When Cs2ZrClBr5 [I4mm] is calculated with TPSSh, the theoretical smallest direct gap is 3.762 eV. We ran DFT (PBEsol) on In3Al3P4As2 [P3m1] (biaxial ε∥ = +3%, (0001) plane) and found that its theoretical smallest direct gap is 0.839 eV. We ran rVV10 on C2H12Ga2N2 [P2_1/c] (sheared by +1.5% between the [001] and [010] axes) and found that its theoretical smallest direct gap is 4.583 eV. In the lab, unstrained ZnTe (cubic, F-43m) shows a band gap of 2.2 eV (298 K). In the lab, unstrained ZnTe (zinc blende, F-43m) shows a hole mass of 0.6 m_e (single value). When ZnTe (sheared by +3.38% between the [110] and [001] axes) is calculated with hybrid DFT (HSE06), the theoretical smallest direct gap is 2.026 eV, the harmonic mean of the directional hole effective masses is 0.252 m_e, the strain energy is 3.287 meV/atom and the shear stress component is 1.079 GPa. When La2AgAs2O [C2/m] is calculated with BLYP (remark: doubtful: the gap is so narrow that the bands may be crossed or inverted), the theoretical smallest direct gap is 0.157 eV. When C4H10F4SnS2 [P2_1/c] is calculated with HSE06+D3, the theoretical smallest direct gap is 5.624 eV. When Ga3Al3Sb2PAs3 [Cm] (under uniaxial strain of +3% in the [100] direction) is calculated with hybrid DFT (HSE06), the theoretical smallest direct gap is 1.607 eV, the harmonic mean of the directional hole effective masses is 0.194 m_e, the strain energy is 7.353 meV/atom and the σ_uniaxial (tensile > 0) is 3.320 GPa. Measurements on unstrained SnSe (Pnma) find a smallest direct gap of 1.3 eV. When α-SnSe [Pnma] (sheared by +4.5% between the [100] and [001] axes) is calculated with r²SCAN+rVV10, the theoretical smallest direct gap is 1.135 eV. We ran GW (G0W0 from r²SCAN) on Sn4TeS7 [P3m1] (-1.5% biaxial strain in the (0001) plane) and found that its theoretical smallest direct gap is 1.651 eV. Measurements on Sr2SiS4 (P21/m) find an optical gap of 4.35 eV (roughly, the onset of absorption, at an unstated temperature, by diffuse reflectance, on a powder). When Sr2SiS4 [Ama2] is calculated with DFT (r2SCAN), the theoretical smallest direct gap is 3.805 eV. When C8H6BrN3O2 [P-1] (P = 2 GPa) is calculated with rVV10, the theoretical smallest direct gap is 2.737 eV. We ran hybrid DFT (HSE06) on ordered In0.6Ga0.4P [C2] and found that its theoretical smallest direct gap is 1.841 eV. We ran HSE06+D3(BJ) on C5H9NO3S [P1] (P = 1.5 GPa) and found that its theoretical smallest direct gap is 5.646 eV. We ran hybrid DFT (HSE06) on InSeO3F [P-1] and found that its theoretical smallest direct gap is 4.896 eV and its optical transition energy (median) is 10.22 eV. When unstrained AgInSe2 (chalcopyrite, I-42d) is measured, the band gap is 1.2 eV (298 K). We ran DD-r²SCANH on AgInSe2 [P4_2/m] (+1% strain along [100], no Poisson relaxation) and found that its theoretical smallest direct gap is 4.348 eV. As measured, SiC (cubic, F-43m) has a smallest direct gap of 6.0 eV (300 K). We ran RS-DDH on 6H-SiC (P63mc starting geometry) and found that its theoretical smallest direct gap is 4.226 eV. As measured, GaP0.2As0.8 (alloy, F-43m) has a band gap of 1.65 eV (300 K, direct, electroreflectance). When ordered GaP0.2As0.8 [Imm2] is calculated with HSE03, the theoretical smallest direct gap is 1.472 eV. When inverse perovskite LiBaH3 is calculated with LDA (VWN), the theoretical smallest direct gap is 2.411 eV. When ordered GaTe0.25S0.75 [Pm] (sheared by +3.38% between the [100] and [010] axes) is calculated with LC-ωPBE, the theoretical smallest direct gap is 6.667 eV. We ran hybrid DFT (HSE06) on YAgSe2 [C2/m] (biaxial ε∥ = +1.5%, (100) plane) and found that its theoretical smallest direct gap is 2.794 eV. We ran ωB97X on TiSnPtS6 [P3m1] (+1.6% biaxial strain in the (0001) plane) and found that its theoretical smallest direct gap is 5.282 eV. When InAl5As5Sb [Cm] is calculated with evGW0@r²SCAN, the theoretical smallest direct gap is 1.990 eV. When GaSc2N3 [Imm2] is calculated with hybrid DFT (HSE06), the theoretical smallest direct gap is 4.094 eV and the optical transition energy (median) is 7.191 eV. We ran evGW0@r²SCAN on SrPtO3 [P6322] (on the lattice of CaPtO3) and found that its theoretical smallest direct gap is 4.966 eV. We ran ωB97X on HfZrSi2C4 [P3m1] (+3% biaxial strain in the (0001) plane) and found that its theoretical smallest direct gap is 6.302 eV and its optical transition energy (median) is 10.41 eV. When C10H4Br4N2 [Cc] (P = 4 GPa) is calculated with HISS, the theoretical smallest direct gap is 4.311 eV and the harmonic mean of the directional hole effective masses is 2.551 m_e. We ran B3PW91 on LaZnPS [R-3m] and found that its theoretical smallest direct gap is 1.265 eV. When Sc2Te2ClBr [Cm] is calculated with revM06, the theoretical smallest direct gap is 4.553 eV. We ran MS2 on Ga3Se2S [P3m1] (biaxial ε∥ = -0.75%, (0001) plane) and found that its theoretical smallest direct gap is 1.683 eV. When Mg2SiSe4 [P-3m1] is calculated with DFT (r2SCAN), the theoretical smallest direct gap is 1.796 eV. When BaLi4Sb2 [R-3m] (+2.25% shear strain between [0001] and [11-20]) is calculated with PBEsol+D3(BJ), the theoretical smallest direct gap is 1.058 eV. We ran DFT-LDA on C7H3F2N [P21/m] and found that its theoretical smallest direct gap is 3.349 eV.